Calculations on the (101) surface of PtMn (P4/mmm) (8.9 Å film) with r²SCAN (remark: not the ground state) yield a net magnetization of 2.30 Bohr magnetons per atom. Calculations on LaMn2Si2 (I4/mmm) with r²SCAN yield a net magnetization of 0.82 Bohr magnetons per atom. Experimentally, it has a saturation moment per atom of 0.616 μB (ThCr2Si2 type, powder, 4.2 K, at 20 kOe, Faraday method). With DFT-LDA, we obtain for a 2D sheet of FeCoO₄ (P2/m, monoclinic) (thickness 1 layer) a net magnetization of 0.50 Bohr magnetons per atom. Calculations on rhombohedral BiFeO3 (R3c) with DFT-LDA (remark: not the ground state) yield a net magnetization of 0.83 Bohr magnetons per atom. Measurements on BiFeO3 (perovskite) find a saturation moment per atom of 0.01 μB (in a saturating field, 5 K, weak ferromagnetism of canted antiferromagnet, epitaxial film, SQUID magnetometry). Calculations on MnFeNi (I4mm, tetragonal) with GGA-PBEsol (remark: doubtful) yield a net magnetization of 0.16 Bohr magnetons per atom. With HSE, we obtain for rokühnite (H₄FeO₂Cl₂) a net magnetization of 0.44 Bohr magnetons per atom. Experiment gives H4FeO2Cl2 (C2/m) a saturation moment per atom of 0.4722 μB (in a saturating field, 4 K, static-field magnetization). Calculations on TiVMo₂S₈ (P1̄, triclinic) with r²SCAN+rVV10 yield a net magnetization of 0.14 Bohr magnetons per atom. With GGA-PBEsol, we obtain for the orthorhombic MnP(001) surface (Pnma, orthorhombic) (d_slab = 11.7 Å) a net magnetization of 0.84 Bohr magnetons per atom. With PBEsol+U, we obtain for the ilmenite NiTiO₃(0001) surface (d_slab = 13.8 Å) a net magnetization of 0.40 Bohr magnetons per atom. With optB88-vdW, we obtain for the CoNi₂Cu₂(110) surface (I4/mmm, tetragonal) (d_slab = 7.0 Å) a net magnetization of 0.56 Bohr magnetons per atom. With GGA-PBEsol, we obtain for TaNbTiVO8 (Cm) a net magnetization of 0.21 Bohr magnetons per atom. Calculations on the SrMn₂As₂(112̄0) surface (P3̄m1, trigonal) (d_slab = 4.0 Å) with GGA-PBE (remark: not the ground state) yield a net magnetization of 1.39 Bohr magnetons per atom. With GGA-PBE, we obtain for a 2D sheet of CrOCl (Pmmn, orthorhombic) (2-layer-thick film) a net magnetization of 1.00 Bohr magnetons per atom. With r²SCAN, we obtain for a (001) film of NiFe (about 9 Å thick ({110} on the underlying cubic axes), with Cu for the outermost Fe) a net magnetization of 1.44 Bohr magnetons per atom. With rev-vdW-DF2, we obtain for a (110) film of Rh (about 8 Å thick, with Ni for the outermost Rh) a net magnetization of 0.36 Bohr magnetons per atom. With GGA-PBE, we obtain for the FePd(112̄0) surface (R3̄m, rhombohedral) (d_slab = 5.4 Å) a net magnetization of 1.66 Bohr magnetons per atom. With GGA-PBEsol, we obtain for VFe (Pm-3m) a net magnetization of 0.39 Bohr magnetons per atom. In the lab, it shows a saturation moment per atom of 0.49 μB (CuZn type, 0 K, ordered state). With GGA-PBEsol, we obtain for the (110) surface of L10 CoNi (P4/mmm) (8.6 Å film) a net magnetization of 1.23 Bohr magnetons per atom. With DFT-LDA, we obtain for a thin film exposing the (001) face of VO₂ (thickness ~7 Å, Mn replacing the outermost V atoms) a net magnetization of 0.60 Bohr magnetons per atom. With GGA-PBEsol, we obtain for ordered VTa₀.₅Nb₀.₅O₄ (Pmm2, orthorhombic) a net magnetization of 0.33 Bohr magnetons per atom. Calculations on the C1b NiMnSb(110) surface (d_slab = 4.1 Å) with GGA-PBEsol yield a net magnetization of 1.34 Bohr magnetons per atom. Calculations on CoAl (R-3m) with GGA-PBE yield a net magnetization of 0.33 Bohr magnetons per atom. Calculations on Cu2SeSO8 (Amm2) with PBE+U yield a net magnetization of 0.17 Bohr magnetons per atom. With r²SCAN, we obtain for RuCoGeSi (P2₁, monoclinic) a net magnetization of 0.25 Bohr magnetons per atom.